Computed values

We ran HSE06@PBE on Cd<sub>6</sub>ZnSeTe<sub>6</sub> (Cm) and found that its calculated VBM–CBM gap is 1.33 eV.
We ran PBE on Ga<sub>5</sub>AsSb<sub>4</sub> (I-4m2) and found that its calculated VBM–CBM gap is 0.00 eV. In experiments on GaAs0.2Sb0.8 (alloy, F-43m), the band gap is 0.68 eV (polycrystal, 300 K, optical).
We ran HSE06 on indium(III) antimonide and found that its calculated VBM–CBM gap is 0.21 eV. Experimentally, it has a band gap of 0.17 eV (298 K, direct).
When PtSSe (P3m1) (P3m1 chemical order, 25% hetero-pairs) is calculated with PBE+D3(BJ), the calculated VBM–CBM gap is 0.00 eV.
We ran PBEsol on InGa3Sb2N6 (P3m1) (on the lattice of InGa3Al2N6) and found that its calculated VBM–CBM gap is 0.00 eV.
We ran LDA on luzonite-type In3GaAs4 (P-43m) (+3% biaxial strain in the (001) plane) and found that its calculated VBM–CBM gap is 0.00 eV. Experiment gives unstrained In3GaAs4 (alloy, F-43m) a band gap of 0.57 eV (13 K, photoluminescence).
We ran RPBE on KSc<sub>2</sub>TaO<sub>6</sub> (P4mm) and found that its calculated VBM–CBM gap is 1.75 eV.
When LiNbO3-type InFeO<sub>3</sub> (biaxially strained by +2% in the (11-20) plane, cell otherwise fixed) is calculated with r2SCAN (remark: not the ground state), the calculated VBM–CBM gap is 1.19 eV.
We ran PBE0@PBE on Mg3Zn3S4Se2 (Cm) (on the lattice of Mg3Cd3S4Se2) and found that its calculated VBM–CBM gap is 2.64 eV.
We ran HSE03 on a sheet of PbO (+2.4% uniaxial strain in its plane, at right angles to a shortest lattice vector, other dimensions held) and found that its calculated VBM–CBM gap is 3.55 eV.
When cubic BaF2 (Fm-3m) is calculated with HSE06@PBE, the calculated VBM–CBM gap is 8.72 eV. As measured, it has a band gap of 10.5 eV.
When FePb<sub>2</sub>TaO<sub>6</sub> (Pmm2) is calculated with r2SCAN, the calculated VBM–CBM gap is 0.00 eV.